Simulation summary

We ran DFT (PBEsol) on the (110) surface of anatase (titanium dioxide) (film thickness 6.7 Å) and found that its ionization potential is 6.5 eV. In experiments on TiO2 (anatase, I41/amd), the ionisation energy is 7.3 eV (valence band maximum relative to vacuum).
We ran PBE+D2 on a two-dimensional crystal of niobium pentoxide (No. 11) (number of layers: 1) and found that its ionization potential is 9.3 eV. Experimentally, Nb2O5 (phase not stated) has an ionisation energy of 7.79 eV.
We ran SCAN on a two-dimensional crystal of MoSeTe (No. 156) (number of layers: 1) (remark: doubtful) and found that its ionization potential is 5.7 eV.
We ran HSE06@PBE on ordered Ge0.5Si0.5O2(100) surface (No. 4) (film thickness 4.3 Å) and found that its ionization potential is 9.7 eV.
When the (001) surface of rock-salt RbCl (Fm-3m) (19.6 Å film) is calculated with PBE0@PBE, the ionization potential is 7.5 eV.
When the (11-20) surface of MgInAlO4 (R3m) (8.3 Å film) is calculated with r2SCAN meta-GGA, the ionization potential is 5.9 eV.
When the (100) surface of Pb4SnS4Se (I4mm) (6.4 Å film) is calculated with DFT (PBE), the ionization potential is 4.4 eV.
We ran rVV10+U on a two-dimensional crystal of BiScSTe2 (remark: doubtful) and found that its ionization potential is 6.0 eV.
We ran PBE+D3(BJ) on In2GaAs3(11-20) surface (No. 156) (film thickness 4.2 Å) and found that its ionization potential is 5.0 eV.
When lithium metatitanate(010) surface (No. 15) (film thickness 12.8 Å) is calculated with revPBE, the ionization potential is 6.2 eV.
We ran HSEsol on the (010) surface of Cu2SnS3 (Cc) (17.4 Å film) and found that its ionization potential is 5.7 eV. Experiment gives Cu2SnS3 (Cc) an ionisation energy of 5.18 eV (powder, photoemission yield spectroscopy).
When a sheet of α-PbO (P4/nmm) (5 layers) is calculated with rev-vdW-DF2, the ionization potential is 4.4 eV.